Computed values

Q: What does r²SCAN+rVV10 give for CsK2TlI4 (P2/m)?
A: The volume is 46.0 Å3/atom.

Task: estimate the r²SCAN+U result for orthorhombic Mn6SrO11 (Cmc21, #36).
Answer: volume 10.6 Å3/atom

Task: estimate the r²SCAN+rVV10 result for cubic Cs3HTe (Pm-3m, #221).
Answer: volume 39.3 Å3/atom

Task: estimate the r²SCAN+rVV10 result for monoclinic GeP (C2/m, #12).
Answer: volume 21.4 Å3/atom
Experiment gives GeP (C2/m) a volume of 20.75 Å³/atom (90 K, diffraction).

Task: estimate the r²SCAN result for NbPd2Pt (Pmmn).
Answer: volume 15.4 Å3/atom

Task: estimate the r²SCAN result for Ti4CoRh3 (P4/mmm).
Answer: volume 14.4 Å3/atom

Q: What does r²SCAN give for perovskite NaSbO3?
A: The volume is 11.3 Å3/atom.
Experimentally, it has a volume of 11.21 Å³/atom (diffraction).

Q: What does r²SCAN give for tetragonal Zn12CuHf3 (P4/mmm, #123)?
A: The volume is 15.2 Å3/atom.